Calculated properties

In<sub>4</sub>N<sub>2</sub>PSb in R3m | vdW-DF-C09 | density of states within about 0.2 eV of the Fermi energy 0.203 states/eV per atom
CsCoS<sub>2</sub> in Immm, (100) biaxial strain, ε = -1.5% | DFT-PBEsol | density of states within about 0.2 eV of the Fermi energy 0.700 states/eV per atom | spin polarization near the Fermi level -33.22 % | largest on-site spin moment 0.459 μB | strain energy per atom 1.931 meV/atom | mean in-plane stress (negative in compression) -0.691 GPa
CuNi5Sb2 in I4/mmm | rev-vdW-DF2+SOC | density of states within about 0.2 eV of the Fermi energy 0.909 states/eV per atom
Fe<sub>3</sub>Sn in P6<sub>3</sub>/mmc | DFT (r2SCAN) | density of states within about 0.2 eV of the Fermi energy 0.528 states/eV per atom | spin polarization near the Fermi level -30.42 % | largest on-site spin moment 2.610 μB [observed: ordered moment = 2.27 μB (single crystal, for Fe, 2 K, SQUID saturation magnetisation per Fe)]
Sr<sub>4</sub>PdAu<sub>3</sub> in Pmm2, +1.5% strain along [001], no Poisson relaxation | DFT-PBEsol (remark: doubtful) | density of states within about 0.2 eV of the Fermi energy 0.480 states/eV per atom
Cs<sub>2</sub>TaCl<sub>6</sub> in P-3m1 | DFT (r2SCAN) | density of states within about 0.2 eV of the Fermi energy 1.203 states/eV per atom
D022 VPt3 in I4/mmm | OFR2 | density of states within about 0.2 eV of the Fermi energy 0.839 states/eV per atom | average Fermi velocity 3.514 10⁵ m/s | spin polarization near the Fermi level 36.49 % | largest on-site spin moment 0.957 μB [observed: VPt3 (phase not stated): ordered moment = 1 μB (for V, 1.7 K, atomically ordered)]
NbPtIn in P-62m | DFT (r2SCAN) | density of states within about 0.2 eV of the Fermi energy 0.709 states/eV per atom